DFT results

Measurements on O1 Sn1 (P4/nmm) find a band gap of 0.7 eV (indirect, optical absorption). When O1 Sn1 (Pmn2_1, No. 31) is calculated with HSEsol, the calculated bandgap energy is 2.0 eV.
As measured, B12 Yb1 (Fm-3m) has a band gap of 0.01 eV (cubic UB12-type, high-resolution photoemission spectroscopy). When B12 Yb1 (Fm-3m, No. 225) is calculated with DFT-HSE06, the calculated bandgap energy is 0.0 eV.
When Al1 Ga1 Na2 Te4 (Pc, No. 7) is calculated with GAM, the calculated bandgap energy is 1.5 eV.
Experiment gives unstrained Y2O3 (Ia-3) a band gap of 5.6 eV (approximate value). When A-type Y2O3 (-3.6% uniaxial deformation along [1-100]) is calculated with PBEsol0, the calculated bandgap energy is 6.5 eV.
When Rh8Al5Ga3 (P1) (P1 order with 58% unlike pairs) is calculated with WC, the calculated bandgap energy is 0.0 eV.
We ran r²SCAN+rVV10 on Au1 Ba1 Ge1 Zn2 (I4mm, No. 107) and found that its calculated bandgap energy is 0.0 eV.
We ran GFN1-xTB (tight binding) on C1 Ge4 Si4 Sn1 (Cm, No. 8) (biaxially strained by +1.5% in the (100) plane) and found that its calculated bandgap energy is 0.0 eV.
We ran DFT-HSE06 on Cu4 Ge1 S8 Si1 Zn2 (C2, No. 5) (+2% uniaxial deformation along [010]) and found that its calculated bandgap energy is 2.3 eV.
When Hg3 I3 Sb1 (Pm, No. 6) is calculated with HSE12, the calculated bandgap energy is 1.2 eV.
We ran DFT-HSE06 on C3 N8 Si3 (P-6, No. 174) and found that its calculated bandgap energy is 3.9 eV.
When Ge10SiC (Cm) (at 2 GPa) is calculated with r²SCAN+SOC, the calculated bandgap energy is 0.0 eV.
In experiments on unstrained SiO2 (phase not stated), the band gap is 9.0 eV (indirect). When moganite (SiO2) (C2/c) (+3% uniaxial strain along [100], other dimensions held) is calculated with DFT (LDA), the calculated bandgap energy is 5.7 eV.
When Pb1 S3 Se2 Zn4 (Imm2, No. 44) is calculated with Hartree-Fock, the calculated bandgap energy is 6.7 eV.
Measurements on Ga1 O4 Ta1 (P2/c) find a band gap of 4.61 eV (powder, diffuse reflectance). When Ga1 O4 Ta1 (Imm2, No. 44) is calculated with RS-DDH+SOC, the calculated bandgap energy is 4.5 eV.
We ran optB86b-vdW on LaPdAuSn2 (P4/nmm) (+1.5% uniaxial strain along [110], other dimensions held) and found that its calculated bandgap energy is 0.0 eV.
We ran SOGGA11-X on AtIBr2 (Cmc21) (at 2 GPa) and found that its calculated bandgap energy is 2.4 eV.
We ran TM on RuO4 (C2/c) (+1% biaxial strain in the (001) plane) and found that its calculated bandgap energy is 2.8 eV.
When Se2 V1 (R3m, No. 160) (under an applied pressure of 0.5 GPa) is calculated with HSE06+D3(BJ), the calculated bandgap energy is 0.6 eV.
We ran DFT-HSE06 on Ni2 Np1 Pb2 (I4/mmm, No. 139) and found that its calculated bandgap energy is 0.0 eV.
We ran DFT-PBEsol on Cd3 Se1 Te5 Zn3 (P2/m, No. 10) (under an applied pressure of 3 GPa) and found that its calculated bandgap energy is 0.0 eV.
When ZrTiN2 (C2) is calculated with DFT-PBEsol, the calculated bandgap energy is 0.0 eV.
We ran DFT-HSE06 on As1 Ga4 P2 Sb1 (P3m1, No. 156) (biaxially strained by -1.5% in the (0001) plane) and found that its calculated bandgap energy is 0.4 eV.
We ran DFT-HSE06 on Ag2 O3 (Fdd2, No. 43) (biaxially strained by +1% in the (100) plane) and found that its calculated bandgap energy is 1.7 eV.
We ran DFT-HSE06 on BaZrPd2Sb2 (P-3m1) (+3% biaxial strain in the (0001) plane, other dimensions held) and found that its calculated bandgap energy is 0.0 eV.
In experiments on Mn1 Se1 (NaCl type, Fm-3m), the band gap is 2.5 eV. We ran DFT (LDA) on Mn1 Se1 (P-3m1, No. 164) (remark: not the ground state) and found that its calculated bandgap energy is 0.0 eV.
We ran HSEsol on Gd3 O1 Zr1 (P-4m2, No. 115) and found that its calculated bandgap energy is 0.0 eV.
We ran DFT-r2SCAN on Hf3 Mg5 (I4/mmm, No. 139) and found that its calculated bandgap energy is 0.0 eV.
When Hf1 Si1 (F-43m, No. 216) is calculated with WC (remark: doubtful: the gap is so narrow that the bands may be crossed or inverted), the calculated bandgap energy is 0.0 eV.
As measured, Cd1 O1 (Fm-3m) has an optical gap of 2.5 eV (direct). We ran LDA (VWN) on Cd1 O1 (R3m, No. 160) and found that its calculated bandgap energy is 0.0 eV.
We ran DFT-r2SCAN on Co2 Cu2 Ni1 (P-1, No. 2) and found that its calculated bandgap energy is 0.0 eV.
Experimentally, Ni (Fm-3m) has a band gap of 0 eV (a metal, no gap). We ran rev-vdW-DF2 on hcp Ni and found that its calculated bandgap energy is 0.0 eV.
In experiments on Cr3 Ir1 (Pm-3n), the band gap is 0 eV (a metal, no gap). When Cr3 Ir1 (Pm-3m, No. 221) is calculated with BEEF-vdW, the calculated bandgap energy is 0.0 eV.